Calculated properties

LuLi5F8 [I-4m2]
functional: HSE06
mean atomic volume: 10 Å3/atom

27R-SiC
functional: MEAM (force field)
minimum optical phonon frequency ω_min at the Γ point (imaginary modes negative): 82.15 cm-1

Ga3ScO6 [R-3]
functional: LDA
me*: 0.29 mₑ

MoSiC2 [P6_3mc]
functional: PBEsol
remark: without LO-TO splitting
ω_max(Γ): 778 cm-1

Mg2Ga [P6_3/mmc]
functional: r2SCAN+rVV10
E_form: 0.0 eV per atom
measured: Mg2Ga (P-62c): formation enthalpy -35.1 kJ/mol (referred to solid Mg and solid Ga)

CsHgInF6 [P312]
functional: HSE12
theoretical energy band gap: 5.6 eV

Ba2CaWO6 [C2/m]
functional: DD-r2SCANH
theoretical lowest direct bandgap: 5.292 eV
measured: Ba2CaWO6 (I4/m): band gap 3.6 eV (powder, diffuse reflectance)

PdCuSb2 [P-3m1], fixed PdAuSb2 cell
functional: r2SCAN
phonon resistivity ρph perpendicular to c at T = 300 K: 18.33 uOhm cm
phonon contribution to the c-axis resistivity at 300 K: 31.29 uOhm cm
electron-phonon interaction constant lambda: 0.636
electronic MFP λe (T = 300 K): 6.276 nm

Pb5Ge2S5Se2 [R3m]
functional: HSE06
theoretical lowest direct bandgap: 0.811 eV

Pb2CdSnSe4 [R-3m]
functional: BEEF-vdW
direction-averaged hole mass mh (harmonic mean): 0.295 mₑ

cubic Rb2SiF6 [Fm-3m]
functional: B3PW91
theoretical energy band gap: 9.8 eV

Pt2Te2ClF3 [P1]
functional: rVV10
mean atomic volume: 21 Å3/atom

TaNiCo4 [F-43m]
functional: HSE06
remark: doubtful: the run may have ended in a false, metastable or unconverged electronic or spin state
ω_max(Γ) of the simulation cell: 383.0 cm-1

In5GaP6 [P31m]
functional: PBEsol
E_form: -0.2 eV per atom

Mg2HgGe [Fm-3m]
functional: PET-MAD-S 1.6 (machine-learned potential)
mean atomic volume: 20 Å3/atom

YHf2NbO8 [I-4]
functional: TPSSh
theoretical energy band gap: 4.5 eV

Cs2Li4Br5Cl [I-42m], under an applied pressure of 0.5 GPa
functional: PET-OMat-S+D3(BJ) (machine-learned potential)
remark: without LO-TO splitting
ω_max(Γ): 404 cm-1

Ca2Nb2O7 [Cmc2_1]
functional: SevenNet-0 (machine-learned potential)
bulk modulus K: 96 GPa

Ba2SnS4 [Ama2]
functional: r2SCAN
static dielectric constant: 11

TiMoCu [P4/nmm]
functional: PET-OMat-S (machine-learned potential)
shear modulus (VRH average): 75.91 GPa
E_Hill: 197.6 GPa
second-order elastic constant C11: 262.4 GPa
second-order elastic constant C12: 136.7 GPa
second-order elastic constant C13: 107.2 GPa
second-order elastic constant C33: 268.5 GPa

SrMgZn2 [Amm2]
functional: MACE-MPA-0 (machine-learned potential)
remark: without LO-TO splitting
ω_max(Γ): 174 cm-1

In3Ga2P4Sb [R3m], (0001)-plane biaxial strain: +1.6%
functional: r2SCAN+D4
mean atomic volume: 26 Å3/atom

LaYRu2Co2B4 [C222]
functional: PBEsol
DOS within ~0.2 eV of EF: 0.301 states/eV per atom

B2NP [P3m1]
functional: PET-OMAD-S (machine-learned potential)
remark: without LO-TO splitting
ω_max(Γ): 968 cm-1